DFT results

intermetallic TiNbMoAl5 [No. 123] / DFT-LDA (remark: doubtful: it includes the strain energy of another functional's geometry) / formation energy: -0.28 eV/atom
scandium yttrium nitride Sc2YN3 [No. 139] / GGA-PBEsol / formation energy: -1.96 eV/atom
B2 RhAl [No. 221] / RPBE / formation energy: -1.07 eV/atom; vs experimental value: formation enthalpy = -212.7 kJ/mol (powder, direct synthesis calorimetry)
InAl2PAs2 [P3m1] / PET-OMat-S (machine-learned potential) / formation energy: -0.40 eV/atom
cesium sodium fluoride Cs3NaF4 [No. 221] / GGA-PBEsol / formation energy: -2.56 eV/atom
pyrite-type PtAs2 / rSCAN (remark: doubtful: it includes the strain energy of another functional's geometry) / formation energy: -0.58 eV/atom; vs experimental value: formation enthalpy = -175.7 kJ/mol, or -0.6071 eV/atom (powder, 298 K, torsion effusion decomposition pressures)
Ga3P2As [No. 119] / PET-OMat-S (machine-learned potential) / formation energy: -0.38 eV/atom
tungsten titanium nitride WTiN [No. 160] / DFT-LDA / formation energy: -1.16 eV/atom
CrC2 [P6222] / SevenNet-l3i5 (machine-learned potential) (remark: doubtful: it relaxed to a cell whose proportions differ from the given one's by over 8%) / formation energy: 1.06 eV/atom
zirconium scandium nitride ZrScN2 [No. 59], 2 + 2 superlattice / PET-OMat-S (machine-learned potential) / formation energy: -1.93 eV/atom
rock-salt CdTe [Fm-3m] / GGA-PBE / formation energy: -0.28 eV/atom; vs experimental value: CdTe (sphalerite, F-43m): formation enthalpy = -24.3 kcal/mol
GaAl3Sb2As2 [P-4m2] / WC / formation energy: -0.27 eV/atom
TiRhAl2 [P-6m2] / PET-MAD-S 1.6 (machine-learned potential) / formation energy: -0.54 eV/atom
NaLi2Sb [Fm-3m] / SevenNet-l3i5 (machine-learned potential) / formation energy: -0.58 eV/atom
Ga3N2P [P3m1] / r2SCAN meta-GGA / formation energy: -0.35 eV/atom
hafnium tantalum carbide HfTa3C4 [No. 221] / TPSS (remark: doubtful: it includes the strain energy of another functional's geometry) / formation energy: -0.82 eV/atom